Computed values

revPBE predicts that h-BN (space group P63/mmc, No. 194) (remark: doubtful) has a hole eff. mass (directional harmonic avg.) of 0.919 m0.

PET-OMat-S (machine-learned potential) predicts that CrWN (space group P4/nmm, No. 129) (uniaxially strained by +2% along [110], zero transverse strain) has a ΔE vs. the undeformed cell of 9.011 meV/atom and a σ_uniaxial (tensile > 0) of 12.99 GPa.

GGA-PBE gives SnIn (space group Pm-3m, No. 221) a V/N of 28.1 Å³ per atom.

GGA-PBEsol gives Ga3Ta2 (space group P4/m, No. 83) a N(E) within ~0.2 eV of EF of 0.480 states/eV per atom.

GGA-PBE gives TiSn2SiO8 (space group C2/m) an average of the 6 shortest interatomic distances from the Ti site of 1.994 Å.

GGA-PBEsol gives Ag5NiSn2 (space group Pm) (+1% biaxial strain in the (100) plane) a distance from Sn to its farthest first-shell neighbor of 3.124 Å and a strain perpendicular to the (100) plane of -1.304 %.

AM05 gives TaAs2 (space group I4/mmm, No. 139) (remark: doubtful: it includes the strain energy of another functional's geometry) a heat of formation of -0.30 eV per atom.

GGA-PBE predicts that In2Sc2YN5 (space group Cm, No. 8) (-3% biaxial strain parallel to (001)) (remark: doubtful) has a hole eff. mass (directional harmonic avg.) of 0.486 m0 and a ΔE vs. the undeformed cell of 26.66 meV/atom.

When unstrained LaB6 (Pm-3m) is measured, the volume is 10.26 Å³/atom (diffraction). PET-OMat-S (machine-learned potential) predicts that LaB6 (space group Pm-3m, No. 221) (-1.5% biaxial strain parallel to (001)) has a V/N of 10.0 Å³ per atom.

vdW-DF2 gives SnZnO2 (space group P4mm, No. 99) an electron band mass of 0.40 m0.

GGA-PBE predicts that Mo2WS4Se2 (space group P3m1, No. 156) ([1-100] axis strained uniaxially by +2.25%) has an electron band mass of 0.61 m0.

GGA-PBE predicts that Cd7S6Se (space group R3m) (-0.5% biaxial strain in the (0001) plane) has a V/N of 26.4 Å³ per atom.